When fluorite ThO₂ is calculated with HSE, the orientation-averaged shear modulus G is 98.0 GPa, the polycrystalline elastic modulus E is 254 GPa, the orientation-averaged Poisson's ratio is 0.293, the elastic stiffness c11 is 384 GPa, the elastic stiffness c12 is 115 GPa and the elastic stiffness c13 is 115 GPa. In the lab, ThO2 (Fm-3m) shows a shear modulus of 94.2 GPa (thorianite, fluorite type), a Young's modulus of 250 GPa (298 K, isotropic average from single-crystal elastic constants), a Poisson's ratio of 0.28 (fluorite, 298 K), a C11 of 367 GPa (fluorite, single crystal, 300 K, ultrasonic pulse-echo) and a C12 of 106 GPa (cubic, single crystal, 298 K).
We ran PBE0 on IrEuGe₃ (I4mm) and found that its site-resolved spin magnetic moment of Eu is 6.89 μ_B.
We ran revPBE on calcite-type MgCO₃ and found that its atomic volume is 10.0 A^3/atom. As measured, it has a volume of 9.30 Å³/atom (diffraction).
We ran r2SCAN+rVV10 on θ-CuAl2 (I4/mcm) and found that its atomic volume is 14.3 A^3/atom. Experimentally, it has a volume of 14.96 Å³/atom (diffraction).
We ran B3LYP on double perovskite EuBa₂SbO₆ and found that its atomic volume is 15.8 A^3/atom. When EuBa2SbO6 (Fm-3m) is measured, the volume is 15.29 Å³/atom (diffraction).
When SrAl2O4 (P21) is calculated with LDA, the atomic volume is 13.1 A^3/atom. Experimentally, it has a volume of 13.71 Å³/atom (diffraction).
We ran r2SCAN0 on monazite NdPO₄ and found that its orientation-averaged shear modulus G is 65.7 GPa, its polycrystalline elastic modulus E is 169 GPa, its orientation-averaged Poisson's ratio is 0.286, its elastic stiffness c11 is 284 GPa, its elastic stiffness c12 is 74.9 GPa and its elastic stiffness c13 is 78.7 GPa. Measurements on it find a shear modulus of 63 GPa (polycrystal) and a Young's modulus of 164 GPa (polycrystal).
When Ag2MoO4 (Fd-3m) is calculated with HSE, the lattice constant a is 9.393 angstrom. As measured, Ag2MoO4 (Fd-3m) has a = 9.26 Å (spinel).
When α-MoSi2 (I4/mmm) is calculated with optB86b-vdW, the E_f is -0.47 eV/atom. In the lab, MoSi2 (I4/mmm) shows a formation enthalpy of -31.48 kcal/mol (298 K).
We ran HSE on γ-CuI (F4̄3m) (using the r2SCAN-rVV10 relaxed structure) (remark: on the structure from r²SCAN+rVV10) and found that its high-frequency dielectric constant is 5.11. Measurements on it find an electronic permittivity of 5.5 (zincblende).
When V₆O₁₃ (C2/m) is calculated with r2SCAN+D3, the elastic stiffness c33 is 286 GPa, the elastic stiffness c44 is 63.9 GPa and the elastic stiffness c66 is 54.9 GPa.
When AuSrSi₃ (I4mm) is calculated with AM05, the lattice constant a is 4.398 angstrom and the c-axis length is 9.790 angstrom. In experiments on it, a = 4.409, c = 9.947 Å.